crystal, space group, system, theory, remark, result, expt.
Hf₆RhGa₂, No. 189, -, SevenNet-0 (machine-learned potential), without LO-TO splitting, highest optical phonon frequency at Γ 134 cm^-1, -
Mn₂CoInN, No. 123, -, PBEsol, -, atomic volume 11.2 A^3/atom, -
C₅H₇I₂N₅, No. 62, -, r2SCAN+D3(BJ), -, effective mass of electrons 2.84 m0, -
ordered GaAs₀.₅Sb₀.₅, No. 38, -, PBEsol, -, ΔEf -0.19 eV atom⁻¹, -
Cd₄Pb₃S₆Se, No. 160, at the lattice parameters of Cd₄Hg₃S₆Se, r2SCAN, doubtful, effective mass of electrons 0.32 m0, -
SnHfMoS₆, No. 156, at p = 2 GPa, r2SCAN+rVV10, -, atomic volume 20.0 A^3/atom, -
SrRuNi₃O₈, No. 166, -, SOGGA11, -, net spin moment 0.30 Bohr magnetons per atom, -
NbCo₃NiAg, No. 160, -, HSE06, -, electronic DOS in a window of about ±0.2 eV centered on the Fermi energy 0.396 states/eV per atom; spin polarization near the Fermi level -27.83 %; maximum atom-resolved spin moment 2.057 Bohr magnetons, -
Sr₃ZnS₄, No. 123, -, DD-RSH-CAM, -, calculated band gap 2.80 eV, -
MgSnPSb, No. 24, -, TPSS, -, effective mass of electrons 0.08 m0, -
VFe₂Pd₆, No. 69, -, BEEF-vdW, doubtful, electronic DOS in a window of about ±0.2 eV centered on the Fermi energy 0.801 states/eV per atom; spin polarization near the Fermi level -51.04 %; maximum atom-resolved spin moment 2.892 Bohr magnetons, -
rock-salt AgCl, Fm-3m, -, SevenNet-0 (machine-learned potential), -, atomic volume 22.2 A^3/atom, volume 21.33 Å³/atom (diffraction)
Bi₆SeTe₈, No. 156, -, r2SCAN+rVV10, -, crystal density 7.585 g/cm³; ⟨dNN⟩ 3.077 Å; a 4.374 Å; c 31.09 Å; avg. NN distance at the Bi site (6 neighbors) 3.145 Å, -
Au₂HfS₂Se, No. 12, -, PBEsol, -, ΔEf -0.63 eV atom⁻¹, -
NbCrSi₃C₅, No. 156, -, r2SCAN, -, calculated band gap 0.00 eV, -
CdSnO₂Br₂, No. 99, -, r2SCAN+rVV10, -, atomic volume 19.3 A^3/atom, -